DFT results

compound & space group & case & method & average volume per atom [Å3/atom] & expt. \\
\hline
NiGe$_2$ & No. 12 & uniaxial strain ε = -1.5% along [100] & PBEsol & 15 & - \\
CrTiNbN$_3$ & No. 156 & +0.75% (10$\bar{1}$0) biaxial strain & PBEsol & 10 & - \\
Sr$_6$IrO & No. 162 & - & PBEsol & 38 & - \\
NiCo$_2$TiO$_6$ & No. 146 & - & HSE06 & 9 & - \\
Na2ZnSnSe4 & I-42m & I-42m order with 33% unlike pairs & MACE-MPA-0 (machine-learned potential) & 25 & - \\
fcc Ar & No. 225 & - & r2SCAN+D3(BJ) & 37 & - \\
Co$_2$WSi$_3$ & No. 115 & +0.8% (001) biaxial strain & r²SCAN & 14 & - \\
Cs$_2$PdBi$_2$ & No. 63 & - & PET-OMat-S (machine-learned potential) & 43 & - \\
Sn$_2$SSe & No. 31 & - & rev-vdW-DF2 & 26 & - \\
Ta$_2$TiBi & No. 63 & - & PET-MAD-S 1.6 (machine-learned potential) & 20 & - \\
Co$_2$Ni$_3$Al$_3$ & No. 38 & at 5 gigapascals & PBEsol & 11 & - \\
Ti$_3$Cr$_2$C$_2$N$_3$ & No. 107 & at 8 gigapascals & PET-OMat-S (machine-learned potential) & 9 & - \\
Ag$_5$Pd$_3$Al & No. 44 & -2.4% (010) biaxial strain & r²SCAN & 16 & - \\
CeNi & No. 221 & - & LDA & 18 & - \\
ZrNb$_2$Ti$_3$Ge$_2$Si & No. 38 & +2.4% (010) biaxial strain & r²SCAN & 17 & - \\
La4AgS7 & C2/m & +2.4% biaxial strain in the (010) plane & r²SCAN & 26 & - \\
RbCuMnTe$_2$ & No. 119 & uniaxial strain ε = +2.4% along [001] & SCAN+rVV10 & 29 & - \\
CsCl-type MgO & - & at 4 gigapascals & rigid-ion Morse (force field) & 9 & MgO (Fm-3m) at ambient pressure: volume 9.34 Å³/atom (296 K, diffraction) \\
Pd5Si2 & C2/c & at 2 GPa & MACE-MPA-0 (machine-learned potential) & 15 & - \\
HfVO$_4$ & No. 109 & uniaxial strain ε = +1% along [100] & PBEsol & 11 & - \\
Re5Fe & Cmmm & - & r²SCAN & 14 & - \\
LiMgIr$_4$Sn$_4$ & No. 25 & -1.5% (001) biaxial strain & PBEsol & 18 & - \\
CeN & Fm-3m & -1% biaxial strain in the (111) plane & r²SCAN & 16 & unstrained CeN (Fm-3m): volume 15.73 Å³/atom (diffraction) \\
Co$_4$PtAl$_5$ & No. 123 & -1.6% (001) biaxial strain & SG4 & 12 & - \\
LaFeCN & No. 129 & at 20 gigapascals & PBEsol & 11 & - \\
Ga$_4$SbAs$_3$ & No. 186 & - & PET-OMat-S+D3(BJ) (machine-learned potential) & 24 & - \\
SrHF & No. 129 & - & SevenNet-l3i5 (machine-learned potential) & 16 & - \\
CuBSSe & No. 9 & at 12 gigapascals & CHGNet 0.3.0 (machine-learned potential) & 14 & - \\
Co$_5$Ni$_3$ & No. 65 & - & PET-OMat-S (machine-learned potential) & 11 & - \\
3R-TaSe$_2$ & - & at 6 gigapascals & r2SCAN+D3(BJ) & 20 & TaSe2 (P63/mmc) at ambient pressure: volume 21.67 Å³/atom (diffraction) \\
Zr$_2$PbB & No. 166 & - & r²SCAN & 20 & - \\
Sb$_3$Te$_4$ & No. 166 & at 1.5 gigapascals & rev-vdW-DF2 & 31 & - \\